Simulation summary

compound & symmetry & system & method & calculated smallest direct gap [eV] & observed \\
\hline
ordered Ge$_{0.5}$Si$_{0.5}$O$_2$ & P$\bar{4}$2$_1$m & - & GW (G₀W₀@PBE) & 5.492 & - \\
LiLuCl4 & I41/a & +2.4% biaxial strain in the (100) plane, other dimensions held & HSE06 & 6.301 & - \\
Al6S2OSe6 & Imm2 & - & LDA & 2.647 & - \\
MnSe & P-3m1 & -1% biaxial strain in the (0001) plane & mTASK & 3.057 & MnSe (F-43m): band gap 3.4 eV (film) \\
C$_5$H$_5$Cl$_3$Hf & P2$_1$/m & at a pressure of 1.5 GPa & HSE06+D3 & 5.003 & - \\
CsY2H7 & Cmmm & - & HSE06 & 3.502 & - \\
K$_4$WO$_5$ & I4 & - & PBEsol+D3(BJ)-ATM & 3.677 & - \\
CsKAs$_3$ & Fmmm & using the CsKSb$_3$ cell parameters & HSE06 & 1.083 & - \\